DFT-PBEsol gives ordered Si₀.₇₅Ge₀.₂₅O₂ (No. 148) (-1.5% isotropic strain within the (0001) plane) an a-axis length of 6.370 angstrom, a c lattice constant of 7.727 angstrom, a D_calc of 5.226 g/cm3, a mean distance to the closest neighbouring atom of 1.799 angstrom, a smallest first-neighbour distance of silicon of 1.777 angstrom and a maximum first-shell Si–neighbour separation r_max of 1.839 angstrom.
GFN1-xTB (tight binding) predicts that Al3 As4 Ga5 P4 (No. 8) has a θ_D^el of 335.5 K.
DFT-r2SCAN predicts that zinc-blende mercury selenide (biaxially strained by +2.4% in the (111) plane, cell otherwise fixed) (remark: without LO-TO splitting) has a maximum zone-center phonon frequency (no LO-TO splitting) of 104 cm⁻¹. Experimentally, unstrained HgSe (F-43m) has a highest zone-centre phonon of 133 cm⁻¹ (90 K, Raman scattering).
BLYP gives ordered Mg₀.₅Cd₀.₅S (No. 156) (uniaxially strained by +4.5% along [112̄0], zero transverse strain) a calculated minimum vertical band gap of 1.627 eV.
DFT-PBEsol gives wurtzite aluminum antimonide a lowest optical-branch frequency at the BZ center (negative for an imaginary mode) of 44.36 cm⁻¹.
DFT (LDA) predicts that Al3 B5 N8 (No. 156) has a DOS within ~0.4 eV of E_F of 0.173 states/eV per atom.
DFT (LDA) predicts that B2 N1 P1 (No. 160) (-1% isotropic strain within the (0001) plane) has a volume per atom of 8.4 Å^3/atom.
WC gives Cl1 Cs2 N1 Rb2 (No. 6) (remark: doubtful) a DOS within ~0.4 eV of E_F of 0.243 states/eV per atom.
DFT (LDA) predicts that Ce2 Fe1 Ru1 Si2 (No. 115) (remark: doubtful: it includes the strain energy of another functional's geometry) has a ΔH_f of -0.64 eV atom⁻¹.
DFT-PBE predicts that CuGaS2 (P3m1) (-1.5% biaxial strain in the (0001) plane) (remark: doubtful) has a total energy per atom referenced to zero strain of 4.042 meV per atom.
r2SCAN+rVV10 predicts that Fe1 Mn1 Pt6 (No. 123) ([110] axis strained uniaxially by +1.5%) has a total magnetic moment per atom of 1.18 μ_B/atom.
PET-OMat-S (machine-learned potential) gives Ge3 Hf1 N8 Si1 Sn1 (No. 6) a ΔH_f of -0.37 eV atom⁻¹.